Calculated properties

DFT (LDA) run on ZnTlAlS4 in I-4, No. 82 finished: computed E_g = 1.32 eV
PET-MAD-S 1.6 (machine-learned potential) run on CdMg3SeTe3 in P3m1, No. 156 finished: B_0 = 38 GPa
DFT-PBEsol run on ZnWO4 in P2/c (remark: doubtful: two programs disagree under PBEsol) finished: directionally averaged lattice thermal conductivity κ_L at 300 K = 4.182 W/(m·K), mean phonon thermal conductivity κ_ph at 300 K, excluding phonon-isotope scattering = 4.204 W/(m·K) [measured: thermal conductivity 3.17 W/(m K) (along b, 300 K, steady-state longitudinal heat flow)]
DFT (r2SCAN) run on Ta2Nb3W in Cm, No. 8 finished: average distance between Ta and its 8 nearest neighbours = 2.842 Å, average distance between Nb and its 8 nearest neighbours = 2.850 Å
DFT (r2SCAN) run on CaCO3 in Ama2 finished: computed minimum direct band gap = 5.596 eV
DFT-PBEsol run on lanthanum indium oxide in P6_3/mmc, No. 194, at 16 GPa finished: computed E_g = 2.54 eV
optB86b-vdW run on Ge3P4 in Fd-3m, No. 227 (remark: doubtful: it includes the strain energy of another functional's geometry) finished: ΔE_f = 0.24 eV/atom
r2SCAN+D3(BJ) run on Hf2TiS5Se in Cm, No. 8, +1.5% uniaxial strain along [100] finished: elastic strain energy = 0.427 meV/atom, uniaxial stress (tension positive) = 0.400 GPa
r2SCAN+D3(BJ) run on Po3Se2S4 in P1, No. 1 finished: ΔE_f = -0.06 eV/atom
DFT-PBEsol run on NbVN2 in Pmc2_1, No. 26 (remark: without LO-TO splitting) finished: highest-frequency Γ mode without LO–TO splitting = 625 cm-1
TPSS run on Ta4Al2CN in P-3m1, No. 164 finished: atomic volume = 14.1 Å^3/atom
HISS run on Re6AlGe in Pm-3, No. 200 finished: lowest ω_opt(Γ) (< 0 if imaginary) = 41.23 cm-1
DFT (r2SCAN) run on Ag2HgGeSSe3 in Cm, No. 8 finished: computed minimum direct band gap = 0.216 eV
hybrid DFT (HSE06) run on WPd4 in I4/mmm finished: B_0 = 202 GPa
PET-OMAD-S (machine-learned potential) run on SnSiGe3 in C2/m, No. 12 finished: atomic volume = 24.2 Å^3/atom
DFT (LDA) run on RbAlPH in P6_3mc, No. 186 (remark: doubtful: it includes the strain energy of another functional's geometry) finished: ΔE_f = -0.53 eV/atom
HSE06+D3 run on Mn2F3I in Cm, No. 8 (remark: not the ground state) finished: average nearest-neighbor distance at the 3-coordinate Mn site = 2.007 Å
PET-MAD-S 1.6 (machine-learned potential) run on Ca2HfZrSbP3 in Pm, +1% biaxial strain in the (001) plane finished: lowest ω_opt(Γ) (< 0 if imaginary) = 70.02 cm-1
r2SCAN+rVV10 run on CaTlSeCl in R3m finished: lowest ω_opt(Γ) (< 0 if imaginary) = 59.33 cm-1
WC run on Sc2N in P-3m1 finished: ΔE_f = -1.36 eV/atom
TPSS run on Co2AuCu in P4/mmm finished: magnetic moment per atom = 0.89 Bohr magnetons per atom
hybrid DFT (HSE06) run on Zr2CoSi2 in Immm, No. 71 finished: ΔE_f = -0.82 eV/atom
DFT (r2SCAN) run on AlRhF6 in R-3, No. 148, +3% uniaxial strain along [1-100], other dimensions held (remark: without LO-TO splitting) finished: highest-frequency Γ mode without LO–TO splitting = 657 cm-1
DFT (r2SCAN) run on Ta4NiIr7 in C2/m, No. 12, +2% biaxial strain in the (001) plane, other dimensions held finished: average nearest-neighbor distance = 2.724 Å, smallest first-neighbour distance of nickel = 2.721 Å, longest Ni bond length in the first coordination shell = 2.792 Å